Calculated properties

| crystal | symmetry | case | experiment | functional | remark | volume [Å³ per atom] |
|---|---|---|---|---|---|---|
| W3Mo5N8 | P-6m2 | at 2 GPa | - | r2SCAN meta-GGA | - | 10 |
| Mg2CaHgS4 | R3m | - | - | SevenNet-l3i5 (machine-learned potential) | - | 20 |
| Pb2Cd3ZnSe6 | P4/mmm | at 0.5 GPa | - | DFT (PBEsol) | - | 24 |
| delta-MoN | P6_3mc | -2% biaxial strain in the (0001) plane | unstrained MoN (P63mc): volume = 10.01 Å³/atom (diffraction) | DFT (PBE) | - | 10 |
| Zn3CS | P3m1 | - | - | DFT (PBE) | - | 15 |
| MgMnZnN3 | Cc | -1.2% biaxial strain in the (100) plane | - | PET-OMat-S (machine-learned potential) | - | 12 |
| TaMoS4 | P-6m2 | +1.5% biaxial strain in the (0001) plane | - | r2SCAN+rVV10 | - | 19 |
| CaCuOSe | Pmmm | - | - | MACE-MPA-0 (machine-learned potential) | - | 19 |
| WMo3S4Se4 | Pm | - | - | rev-vdW-DF2 | - | 19 |
| AgNaF2 | R-3m | - | - | DFT (PBEsol) | - | 13 |
| zinc-blende GaSb | - | - | - | DFT (PBE) | - | 30 |
| MgCoO2 | Pmn2_1 | - | - | MACE-MPA-0 (machine-learned potential) | not the ground state | 12 |
| Li8PbO6 | R-3 | - | volume = 9.24 Å³/atom (diffraction) | DFT (PBE) | - | 10 |
| Ba2NiWO6 | Fm-3m | - | volume = 13.12 Å³/atom (diffraction) | PBE+U | - | 14 |
| ZrNi4Pd | F-43m | - | - | SevenNet-l3i5 (machine-learned potential) | - | 13 |
| open-framework Si (Si24) | Cmcm | - | Si (Fd-3m): volume = 20.02 Å³/atom (300 K, diffraction) | Tersoff (force field) | - | 22 |
| ZrSiN2O | P2_1 | - | - | r2SCAN meta-GGA | - | 16 |
| Ca3WO6 | R-3 | at 4 GPa | Ca3WO6 (P21/c) at ambient pressure: volume = 12.91 Å³/atom (diffraction) | SevenNet-l3i5 (machine-learned potential) | - | 14 |
| Co3S4 | Fd-3m | - | volume = 14.84 Å³/atom (diffraction) | MACE-MPA-0 (machine-learned potential) | - | 14 |
| 2H-TaS2 | - | - | volume = 19.18 Å³/atom (diffraction) | r2SCAN+rVV10 | - | 19 |
| NbTi2Al6 | C222 | - | - | PET-OMat-S (machine-learned potential) | - | 17 |
| B2 NiAl | - | -2.4% uniaxial strain along [001] | unstrained NiAl (Pm-3m): volume = 11.96 Å³/atom (diffraction) | EAM (force field) | - | 11 |
| orthorhombic SrSnO3 | Pnma | +1% uniaxial strain along [010] | unstrained SrSnO3 (Pnma): volume = 13.13 Å³/atom (diffraction) | rigid-ion Morse (force field) | - | 13 |
| kagome LuMn6Sn6 | - | - | - | DFT (PBEsol) | - | 17 |